Computed values

Formula; Space group; System; Method; Remark; Result; observed
BaGa4Se7 (BGSe); Pc, monoclinic; r2SCAN+rVV10 optimized structure; G₀W₀@r2SCAN, plus r2SCAN's shift by spin-orbit coupling; -; computed band gap 3.00 eV; band gap 2.64 eV
antifluorite dipotassium monoxide; -; -; optB88-vdW; -; volume 21.5 Å³/atom; volume 22.22 Å³/atom (diffraction)
CoCO3 (cobaltous carbonate); R-3c, rhombohedral; -; PBE+D3; D3 may have made this false; bulk modulus 124 GPa; bulk modulus 125 GPa (calcite structure, powder, 300 K, high-pressure energy-dispersive XRD)
Fe7C3; Pnma; -; optB88-vdW; -; spin moment of Fe 1.84 μB; -
YbP (ytterbium(III) phosphide); Fm-3m, cubic; -; vdW-DF3-opt2; -; bulk modulus 71 GPa; bulk modulus 104 GPa (295 K, synchrotron powder X-ray diffraction under pressure)
olivine-type lithium magnesium orthophosphate; -; -; hybrid DFT (HSE06); -; electronic permittivity 2.53; -
Ca2N (calcium subnitride); R-3m, rhombohedral; -; vdW-DF3-opt2; -; formation energy -0.92 eV/atom; -
α-copper indium selenide; -; -; rVV10; -; bulk modulus 54 GPa; bulk modulus 53.6 GPa (chalcopyrite)
Ba2CuO6Te; C2/m, monoclinic; -; MS2; -; computed least direct gap 1.51 eV; -
C14 HfMn2; P63/mmc; -; vdW-DF3-opt2; -; magnetic moment 0.33 μB/atom; -
monoclinic bismuth iron molybdate; -; -; r2SCAN+D3; D3 may have made this false; formation energy -1.81 eV/atom; -
mullite-type Bi2Ga4O9; -; -; r2SCAN+D4; -; "isotropic shear modulus 58.4 GPa; isotropic Young's modulus 148 GPa; isotropic Poisson's ratio 0.270; elastic constant C11 146 GPa; elastic constant C12 81.0 GPa; elastic constant C13 63.5 GPa"; -
CeP12Ru4; Im-3, cubic; -; LAK; -; formation energy -0.67 eV/atom; -
portlandite calcium dihydroxide; -; -; vdW-DF-cx; -; "elastic constant C33 46.5 GPa; elastic constant C44 12.8 GPa; elastic constant C66 36.4 GPa"; C33 33.6 GPa (single crystal, Brillouin scattering), C44 12 GPa (single crystal, Brillouin scattering), C66 35 GPa (portlandite, single crystal, Brillouin spectroscopy)
B4C (tetraboron carbide); Cm, monoclinic; at the r2SCAN geometry; G₀W₀@r2SCAN; -; computed least direct gap 4.39 eV; B4C (rhombohedral, R-3m): band gap 2.1 eV (298 K, listed as direct)
Ca3Ga3TaSi2O14; P321; -; AM05; -; bulk modulus 103 GPa; -